Formula  Space group  observed  Functional  Volume [A^3/atom]
In2Al2P3Sb  Amm2  -  PET-OMAD-S (machine-learned potential)  24.8
rhombohedral ordered SnS1.5Se0.5  R-3m  -  PBE+D3(BJ)  23.9
gamma-CuI  F-43m  volume 29.08 Å³/atom (diffraction)  PBEsol  26.2
zinc-blende AlAs  -  volume 22.67 Å³/atom (diffraction)  MACE-MPA-0+D3(BJ) (machine-learned potential)  22.8
cubic ordered Mg0.75Zn0.25Se  P-43m  -  PBEsol  25.2
SiGe3  P-4m2  -  GFN1-xTB (tight binding)  23.7
cubic Ag3Co  Pm-3m  -  MACE-MPA-0 (machine-learned potential)  16.5
CuAu-I Ga0.5Al0.5As  -  -  SevenNet-0 (machine-learned potential)  23.6
trigonal Na2SeO3  P321  Na2SeO3 (P21/c): volume 14.03 Å³/atom (293 K, diffraction)  PBEsol  14.2
rhombohedral FePd  R-3m  -  SevenNet-0 (machine-learned potential)  13.8
zinc-blende CdSe  -  CdSe (P63mc): volume 28.05 Å³/atom (diffraction)  LDA  27.7
vacancy-ordered double perovskite Rb2SnBr6  Fm-3m  -  PET-OMat-S (machine-learned potential)  37.3
Ge4SnSiN8  Pm  -  PBE  13.2
LiPt6Cd  P4/mmm  -  r2SCAN  15.2
K2AgP  Cmcm  volume 28.14 Å³/atom (diffraction)  PET-MAD-S 1.6+D3(BJ) (machine-learned potential)  27.1
tetragonal Bi2O2S  I4/mmm  -  PET-OMat-S (machine-learned potential)  18.1
In2SeS  R3m  -  PBE+D3(BJ)  27.8
monoclinic Bi2SbAsSe3Te3  Pm  -  PBE+D3(BJ)  28.7
rock-salt MgS  Fm-3m  volume 17.61 Å³/atom (diffraction)  PET-OMAD-S (machine-learned potential)  17.4
zinc-blende GaP  F-43m  volume 20.24 Å³/atom (diffraction)  PET-OMAD-S+D3(BJ) (machine-learned potential)  19.5
orthorhombic Li3PSe2S2  Fmm2  -  PBE  21.7
monoclinic LiYO2  P21/c  volume 12.87 Å³/atom (diffraction)  SevenNet-0 (machine-learned potential)  13.4
cubic CoMoTa2  Fm-3m  -  MACE-MPA-0 (machine-learned potential)  15.5
monoclinic GeSiN2S  Cm  -  MACE-MPA-0 (machine-learned potential)  15.0